DFT results

Compound & Symmetry & System & experiment & Theory & Remark & Result \\
\hline
GeO$_{2}$ & I4/m & - & GeO2 (rutile, P42/mnm): band gap 4.6 eV & DFT-r2SCAN & - & theoretical band gap 2.9 eV \\
Cu2BeGeSe4 & I-4 & - & - & DFT-HSE06 & - & theoretical band gap 1.4 eV \\
Ge4TeSe3 & R3m & - & - & DFT-HSE06 & - & theoretical least direct gap 0.39 eV \\
IMg$_{12}$SbTe$_{10}$ & P$\bar{4}$m2 & - & - & r2SCAN+rVV10 & - & volume 33 Å³ per atom \\
F$_{4}$Rb$_{3}$Tl & Pm$\bar{3}$m & - & - & DFT-r2SCAN & - & volume 22 Å³ per atom \\
F$_{4}$HgMg$_{3}$O$_{2}$ & C2/m & - & - & a hybrid's calculation of manganese's light (HSE06 ΔSCF on r2SCAN+U's structure, scaled to measurement) & - & energy of Mn²⁺'s emission 1.69 eV \\
Ca$_{8}$Ge$_{15}$O$_{40}$Pt & Cm & gap: own, wavelength: 589, thickness: 500 & - & r2SCAN with independent particles and r2SCANh's gap, where absorption reaches 1 per μm & 0.46 eV above the gap & photon energy at which absorption reaches 1 per μm 3.15 eV \\
Lu$_{2}$PbS$_{4}$ & Fd$\bar{3}$m & - & - & DFT-r2SCAN & - & volume 27 Å³ per atom \\
PrCoO3 & R-3c & - & - & DFT-r2SCAN & 4f moments left out & net moment 0.0 μB per atom \\
Al$_{4}$NaPt$_{2}$ & R$\bar{3}$m & - & - & DFT-PBEsol & - & net moment 0.0 μB per atom \\
Al$_{7}$As$_{7}$Ga$_{6}$MoNSb$_{6}$ & R3 & - & - & r2SCAN+rVV10 & - & theoretical band gap 0.4 eV \\
H-phase CSTi$_{2}$ & - & - & volume 12.49 Å³/atom (diffraction) & DFT-r2SCAN & - & volume 12 Å³ per atom \\
AlCrSe$_{4}$Zn & Imma & (110)-oriented surface, slab: large & - & the study of adsorption in HSE06 (starting from r2SCAN's structures) & - & adsorption energy of NH3 by HSE06 -1.19 eV \\
Cl$_{4}$RuSc$_{3}$ & I4/m & - & - & r2SCAN+rVV10 & - & energy of formation -1.8 eV per atom \\
AlCaLiN$_{2}$ & Pmc2$_{1}$ & - & - & DFT-HSE06 & - & theoretical band gap 3.7 eV \\
Sc6Cu6Be14Zn3 & R-3m & - & - & DFT-r2SCAN & - & energy of formation -0.2 eV per atom \\